First-principles data

According to EAM (force field), tetragonal Co4Fe7Ni3 (P4/mmm, no. 123) (-2.25% uniaxial strain along [001], other dimensions held) has an elastic strain energy of 3.333 meV per atom and a σ (uniaxial, tension positive) of -4.182 GPa.
According to DFT-PBE, HfCoNiSi2 (Cccm) (remark: doubtful: it includes the strain energy of another functional's geometry) has an E_f of -0.73 eV atom⁻¹.
According to DFT (LDA), orthorhombic Fe2SSe (Pmc21, no. 26) (remark: doubtful) has a D(E) averaged from about 0.2 eV below to about 0.2 eV above E_F of 0.537 states/eV per atom.
At the PBE+D3(BJ) level, trigonal ClPZn2 (P3m1, no. 156) shows a V/N of 22.2 Å³ per atom.
At the DFT (LDA) level, half-Heusler MgNiBi (F-43m) (at 3 GPa) shows a lowest Γ-point phonon frequency excluding acoustic modes (imaginary reported as negative) of 172.3 cm^-1.
At the DFT-PBE level, cubic HfO2 (Fm-3m, no. 225) (at 9 GPa) shows a V/N of 10.6 Å³ per atom. In experiments on HfO2 (Fm-3m) at ambient pressure, the volume is 11.15 Å³/atom (diffraction).
According to DFT-PBE, InAlO3 (P63/mmc) (+0.75% biaxial strain in the (0001) plane) has a hole effective mass m_h* harmonically averaged over directions of 1.442 m_e.
According to DFT-PBEsol, orthorhombic HfLi2PbSe4 (Pmm2, no. 25) (at 2 GPa) has a V/N of 21.7 Å³ per atom.
At the PET-OMat-S (machine-learned potential) level, tetragonal BKLi2N2 (I4/mmm, no. 139) shows an elastic stiffness c44 of 22.10 GPa.
At the HSE06@PBE level, rhombohedral Al2GaInS6 (R3, no. 146) shows a computed smallest direct gap of 2.710 eV.
At the MACE-MPA-0 (machine-learned potential) level, tetragonal Ba2CuLa2O6 (I4/mmm, no. 139) shows a V/N of 17.3 Å³ per atom.
According to PET-OMat-S (machine-learned potential), cubic La4SSe3 (Pm-3m, no. 221) (remark: without LO-TO splitting) has a highest optical phonon frequency at Γ of 201 cm^-1.
According to PBE+U, monoclinic FeInO4Rb2 (P21/m, no. 11) has a maximum atom-resolved spin moment of 4.150 μB.
According to DFT-PBEsol, tetragonal GeO4Zr (P4/nbm, no. 125) has a Hill-averaged shear modulus G_H of 77.87 GPa, an isotropic Young's modulus in the Voigt–Reuss–Hill (VRH) scheme of 210.2 GPa, a Voigt-Reuss-Hill Poisson ratio ν_VRH of 0.350, a polycrystalline P-wave velocity of 7.409 km/s and a polycrystalline transverse sound velocity of 3.560 km/s.
According to PET-OMat-S (machine-learned potential), trigonal C6Si5Sn (P3m1, no. 156) has a Hill-averaged shear modulus G_H of 155.7 GPa, an isotropic Young's modulus in the Voigt–Reuss–Hill (VRH) scheme of 364.1 GPa, an elastic stiffness c11 of 397.9 GPa, an elastic stiffness c12 of 86.60 GPa, an elastic stiffness c13 of 51.19 GPa and an elastic stiffness c33 of 476.8 GPa.
According to rev-vdW-DF2, NbPI (P-6m2) (on the lattice of CrPI) has a mean nearest-neighbor separation of 2.655 Å and an average Nb-site bond length (6 nearest neighbors) of 2.655 Å.
At the DFT-PBEsol level, cubic SeV (Fm-3m, no. 225) (started as R-3m) (remark: not the ground state) shows an E_f of -0.31 eV atom⁻¹.
According to DFT-r2SCAN, hexagonal AlBa3O7P (P63mc, no. 186) has an effective mass of electrons of 0.57 m_e.
According to PBE0, Al3PAsSb (Cm) has a computed smallest direct gap of 2.141 eV.
At the r2SCAN+D3(BJ) level, a sheet of GaNaSSe (remark: doubtful) shows a workfunction of 6.58 eV.
At the SevenNet-l3i5+D3(BJ) (machine-learned potential) level, monoclinic Al2B3GaN6 (Cm, no. 8) (-0.75% uniaxial strain along [010]) shows an elastic strain energy of 0.716 meV per atom and a σ (uniaxial, tension positive) of -3.564 GPa.
According to WC, tetragonal O6Sn2TiZr (P4/mmm, no. 123) has a V/N of 13.1 Å³ per atom.
At the DFT-PBE level, PbZrO3 (Amm2) shows a lattice constant a of 4.165 Å, a b lattice parameter of 5.926 Å, a lattice parameter c of 6.080 Å, a mass density of 7.666 g/cm3, a mean nearest-neighbor separation of 2.113 Å and a shortest interatomic distance involving Pb of 2.381 Å. Experimentally, it has a = 4.134, b = 5.89, c = 5.897 Å (diffraction, on the paper's own axes). Experimentally, PbZrO3 (Pbam) has a density of 8.3 g/cm³.
According to DFT (LDA), PbHgSe2 (P3m1) has a V/N of 32.0 Å³ per atom.